Computed values

otavite (CdCO3) / r2SCANh / elastic tensor component C33: 110 GPa / elastic tensor component C44: 37.1 GPa / elastic tensor component C66: 47.7 GPa
KVO3 (Pbcm) / r2SCAN0 / high-frequency relative permittivity: 2.90
columbite MgNb2O6 / HSEsol / unit cell dimension a: 14.116 Å / length of lattice vector b: 5.653 Å / unit-cell parameter c: 4.985 Å; vs expt.: a = 14.188, b = 5.7, c = 5.033 Å (diffraction, on the paper's own axes)
3R-AgGaO2 / revTPSS / G (polycrystalline average): 40.6 GPa / polycrystalline elastic modulus E: 112 GPa / isotropic Poisson's ratio: 0.377 / elastic tensor component C11: 241 GPa / elastic tensor component C12: 85.4 GPa / elastic tensor component C13: 81.8 GPa